Calculated properties

SCAN run on orthorhombic AlGaInP3 (space group No. 25) finished: directionally averaged hole effective mass (harmonic mean) = 0.271 m₀
DFT (PBE) run on Zr3Ge3N8 (space group Imm2), +2% uniaxial strain along [001], other dimensions held (remark: doubtful) finished: directionally averaged hole effective mass (harmonic mean) = 2.372 m₀
DFT-LDA run on tetragonal SnZnO2 (space group No. 129) finished: directionally averaged hole effective mass (harmonic mean) = 0.638 m₀
DFT (PBEsol) run on clinopyroxene magnesium metagermanate, uniaxially strained by +3.6% along [001], zero transverse strain finished: directionally averaged hole effective mass (harmonic mean) = 2.086 m₀, strain energy = 9.712 meV/atom, tension-positive uniaxial stress = 8.210 GPa
WC run on trigonal PbSnCaCl6 (space group No. 149) (remark: doubtful) finished: directionally averaged hole effective mass (harmonic mean) = 0.876 m₀
r2SCAN meta-GGA run on tetragonal ordered AlAs0.5Sb0.5 (space group No. 115), uniaxially strained by -3% along [100], zero transverse strain finished: directionally averaged hole effective mass (harmonic mean) = 0.227 m₀, strain energy = 9.221 meV/atom, tension-positive uniaxial stress = -3.874 GPa
DFT-LDA run on hexagonal InNaGeS4 (space group No. 173), pressure: 4 GPa (remark: doubtful) finished: directionally averaged hole effective mass (harmonic mean) = 1.415 m₀
WC run on tetragonal ordered Ga0.8Al0.2As (space group No. 82), (001) biaxial strain, ε = -2.4% finished: directionally averaged hole effective mass (harmonic mean) = 0.102 m₀
PBEsol+D3 run on KO3Br (space group R3m), -3% biaxial strain in the (0001) plane (remark: doubtful: it relaxed to a cell whose proportions differ from the given one's by over 8%) finished: directionally averaged hole effective mass (harmonic mean) = 0.748 m₀, strain energy = 6.059 meV/atom, half-trace of the in-plane stress tensor (compression negative) = -2.184 GPa
GFN1-xTB (tight binding) run on monoclinic SnGeSi4N8 (space group No. 6), (001) biaxial strain, ε = +3% (remark: doubtful) finished: directionally averaged hole effective mass (harmonic mean) = 2.460 m₀
DFT (PBEsol) run on tetragonal sodium lanthanum titanate (space group No. 121), pressure: 4 GPa (remark: doubtful) finished: directionally averaged hole effective mass (harmonic mean) = 1.989 m₀
DFT (PBE) run on Bi2O2Se (space group I4/mmm) (remark: doubtful) finished: directionally averaged hole effective mass (harmonic mean) = 0.478 m₀ [experimental value: hole mass 0.3 m_e (single crystal, transverse, ARPES)]
PBE+D3(BJ) run on orthorhombic BeBrCl (space group No. 46), [001] axis strained uniaxially by -1% (remark: doubtful) finished: directionally averaged hole effective mass (harmonic mean) = 3.287 m₀
DFT (PBEsol) run on orthorhombic ordered Hf0.5Zr0.5O2 (space group No. 59), under +6.75% shear between [100] and [001] (remark: doubtful) finished: directionally averaged hole effective mass (harmonic mean) = 1.504 m₀
PBEsol+D3(BJ) run on GaAl3P3As (space group Cm) finished: directionally averaged hole effective mass (harmonic mean) = 0.273 m₀
optB88-vdW run on trigonal Ba2SrF6 (space group No. 164) (remark: doubtful) finished: directionally averaged hole effective mass (harmonic mean) = 5.284 m₀
DFT (PBEsol) run on hexagonal Mg4AsI5 (space group No. 189) finished: directionally averaged hole effective mass (harmonic mean) = 0.870 m₀
DFT (PBEsol) run on orthorhombic Al2InN3 (space group No. 36) (remark: doubtful) finished: directionally averaged hole effective mass (harmonic mean) = 0.682 m₀
DFT-LDA run on tetragonal ordered In0.5Sc0.5N (space group No. 122) finished: directionally averaged hole effective mass (harmonic mean) = 1.620 m₀
RPBE run on CdPb3O4, sheet (remark: doubtful) finished: directionally averaged hole effective mass (harmonic mean) = 2.174 m₀
DFT (PBE) run on trigonal Zn5CdO6 (space group No. 156), (0001) biaxial strain, ε = +0.5% (remark: doubtful: the gap is so narrow that the bands may be inverted) finished: directionally averaged hole effective mass (harmonic mean) = 0.317 m₀
DFT (PBE) run on trigonal Cu3CsS2 (space group No. 164), [1-100] axis strained uniaxially by -1.5% finished: directionally averaged hole effective mass (harmonic mean) = 0.728 m₀, strain energy = 0.416 meV/atom, tension-positive uniaxial stress = -0.267 GPa
DFT (PBEsol) run on orthorhombic NbTaO5 (space group No. 26), (001) biaxial strain, ε = -2.25% (remark: doubtful) finished: directionally averaged hole effective mass (harmonic mean) = 4.387 m₀
DFT (PBE) run on rhombohedral PdPtRb4F12 (space group No. 166), pressure: 6 GPa (remark: doubtful) finished: directionally averaged hole effective mass (harmonic mean) = 8.890 m₀